When CN5Zr6 [P-3m1] is calculated with TPSS, the density of states within about 0.4 eV of the Fermi level is 0.302 states/eV per atom.

When Nb substituting for Ta (site 1 of 2) in LaYTa2O8 [P2] (1 in 4) is calculated with PBE0@PBE, the computed widest gap near the Fermi level is 6.391 eV and the computed gap between filled and empty levels is 6.391 eV.

We ran PBE on a neutral S self-interstitial in HfS6Zr2 [P-3m1] (vs. pure elements, 36 atoms/cell) (remark: doubtful: it includes the strain energy of another functional's geometry) and found that its formation energy is 1.63 eV.

When a neutral O vacancy (next to 4 Mg and 2 Zn) in MgZnO2 [P4/mmm] (32-atom cell) is calculated with HSE06, the computed widest gap near the Fermi level is 2.643 eV and the computed gap between filled and empty levels is 2.643 eV. In experiments on MgZnO2 (alloy, P63mc), the band gap is 4.5 eV (film).

When the AuGeSc(100) surface [P4/nmm] (11.9 Å thick layer) is calculated with PW91 (remark: doubtful: it includes the strain energy of another functional's geometry), the surface energy is 0.76 J/m².

We ran PBE on the (10-10) surface of PtSeTe [P-3m1] (17.0 Å film) and found that its work function is 5.07 eV.

When the FeMnNi2(110) surface [P4/mmm] (5.6 Å thick layer) is calculated with PBE, the net magnetic moment is 2.02 μB per atom.

We ran PBE on a neutral S-on-W antisite (site 2 of 2) in W3MoS8 [Imm2] (24-atom cell, from the pure elements) (remark: doubtful: it includes the strain energy of another functional's geometry) and found that its formation energy is 6.04 eV.